Benchmark for Cr3Ga (Pm-3n)

Formation energy. Experiment gives -47.2 kJ/mol, or -0.1223 eV/atom (formation enthalpy, powder, 298 K, direct synthesis calorimetry). Calculations give -0.093 eV/atom with LDA, -0.114 eV/atom with SevenNet-l3i5 (machine-learned potential), 0.08 eV/atom with MS-PBEl, -0.007 eV/atom with r2SCAN, 0.016 eV/atom with PET-OMat-S (machine-learned potential), -0.08 eV/atom with PBEsol, -0.04 eV/atom with MACE-MPA-0 (machine-learned potential) and -0.037 eV/atom with PBE.

Lattice constant a. Experiment gives 4.652 Å (diffraction), 4.65 Å (A15) and 4.64 Å (Cr3Si type). Calculations give 4.591 Å with PBE, 4.544 Å with r2SCAN and 4.535 Å with PBEsol.

Volume. In the lab it is 12.58 Å³/atom (diffraction). Calculations give 12.08 Å³/atom with PET-OMat-S (machine-learned potential), 12.1 Å³/atom with SevenNet-0 (machine-learned potential), 12.27 Å³/atom with MACE-MPA-0 (machine-learned potential), 11.7 Å³/atom with MS-PBEl, 11.34 Å³/atom with LDA, 12.1 Å³/atom with PBE, 14.34 Å³/atom with r2SCAN, 11.66 Å³/atom with PBEsol and 12.14 Å³/atom with SevenNet-l3i5 (machine-learned potential).